Calculations on hexagonal ZnSe (+2% biaxial strain parallel to (0001)) with PET-OMAD-S+D3(BJ) (machine-learned potential) yield a V/N of 22 Å3/atom. Experimentally, unstrained ZnSe (P63mc) has a volume of 22.39 Å³/atom (diffraction).
Calculations on La7Ni3 (P63mc) (+1% biaxial strain parallel to (10-10)) with MACE-MPA-0 (machine-learned potential) yield a V/N of 29 Å3/atom. In experiments on unstrained La7Ni3 (P63mc), the volume is 28.83 Å³/atom (diffraction).
Calculations on LuYNi8B8 (P-4m2) with DFT (PBE) yield a V/N of 10 Å3/atom.
Calculations on Pb2TiSnO6 (Fm-3m) with DFT (PBEsol) yield a V/N of 13 Å3/atom.
Calculations on K2AgVS4 (Fddd) with PET-OMat-S+D3(BJ) (machine-learned potential) yield a V/N of 25 Å3/atom. In experiments on it, the volume is 26.18 Å³/atom (diffraction).
Calculations on ScPb2NbO6 (Amm2) (-2% biaxial strain in the (001) plane) with LAK yield a V/N of 14 Å3/atom.
Calculations on Pt (Fm-3m) with DFT-LDA yield a V/N of 15 Å3/atom. When Pt (Fm-3m) is measured, the volume is 15.09 Å³/atom (diffraction).
With rigid-ion Morse (force field), we obtain for karrooite (MgTi2O5) (Cmcm) a V/N of 12 Å3/atom. As measured, it has a volume of 11.37 Å³/atom (diffraction).
Calculations on KTaO3 (Pnma) with MACE-MPA-0 (machine-learned potential) (remark: doubtful) yield a V/N of 16 Å3/atom. As measured, KTaO3 (Pm-3m) has a volume of 12.69 Å³/atom (298 K, diffraction).
Calculations on cubic TaC with r2SCAN+rVV10 yield a V/N of 11 Å3/atom. When it is measured, the volume is 11.04 Å³/atom (diffraction).
With GFN1-xTB (tight binding), we obtain for Ge2Si9C (P3m1) (+1.6% biaxial strain parallel to (0001)) a V/N of 21 Å3/atom.
With Tersoff (force field), we obtain for ordered Ge0.3125Si0.6875 (Pm) a V/N of 21 Å3/atom.
Calculations on Si4GeC3 (P-43m) with SevenNet-0 (machine-learned potential) yield a V/N of 13 Å3/atom.
Calculations on ordered AlAs0.75Sb0.25 (Pmm2) with PET-OMat-S (machine-learned potential) yield a V/N of 25 Å3/atom.
With DFT (PBEsol), we obtain for ordered In0.5Al0.5N (R3m) (at 1.5 GPa) a V/N of 13 Å3/atom.
With DFT (PBE), we obtain for V2O5 (I4/mmm) (at 4 GPa) a V/N of 15 Å3/atom. In the lab, V2O5 (Pmmn) at ambient pressure shows a volume of 12.80 Å³/atom (292 K, diffraction).
With CHGNet 0.3.0 (machine-learned potential), we obtain for Ta7Fe6 (R-3m) a V/N of 15 Å3/atom.
With r2SCAN meta-GGA, we obtain for PtNiSi2 (Pmc21) (at 5 GPa) a V/N of 13 Å3/atom.
With MACE-MPA-0 (machine-learned potential), we obtain for HfGe2Si3N8 (Pm) (+1.6% biaxial strain parallel to (100)) a V/N of 12 Å3/atom.
With MACE-MPA-0 (machine-learned potential), we obtain for Ba2ZrTiO6 (Fm-3m) a V/N of 14 Å3/atom.
Calculations on HFeO2 (C2/c) with PET-OMat-S (machine-learned potential) (remark: doubtful: this method may have relaxed the cell to another structure than the given one) yield a V/N of 9 Å3/atom. In experiments on HFeO2 (Cmc21), the volume is 9.31 Å³/atom (diffraction).
With DFT (PBE), we obtain for Ba2Mn5C4 (Fmm2) a V/N of 13 Å3/atom.
With DFT (PBE), we obtain for HfZrNi2Sn2 (R3m) (+3% biaxial strain parallel to (11-20)) a V/N of 20 Å3/atom.
Calculations on WRuP2 (Pmn21) with PET-OMat-S (machine-learned potential) yield a V/N of 14 Å3/atom.